First-principles data

strontium indium tin oxide Sr8InSn7O24 (space group P-1) by r²SCANh → calculated band-gap energy 0.00 eV
NaInGeSe4 (space group I222) by HSE06 → calculated band-gap energy 2.21 eV
LiMgBeInTe4 (space group I-4) by derived from HSE06, and from the study of doping limits (r²SCAN+rVV10, against HSE06's band edges) → Fermi energy range ΔEF between the two doping limits 0.85 eV
zinc indium oxide Zn4In2O7 (space group P63/mmc) by HSE06 → calculated minimum direct energy gap 2.27 eV
(1 1 1) C54 RuAl2 surface by r2SCAN → surface energy γ 2.23 J m⁻²
double perovskite Ba2MgMoO6 by r²SCAN+U → calculated band-gap energy 2.55 eV [lab value: band gap 2.7 eV (powder, diffuse reflectance)]
rubidium scandium carbide RbSc22C17 (space group P-1) by r2SCAN → E_form -0.53 eV per atom
(0 1 1) Mg8Cd8Sn16P31N surface (space group P1) by r2SCAN → surface energy γ 0.77 J m⁻²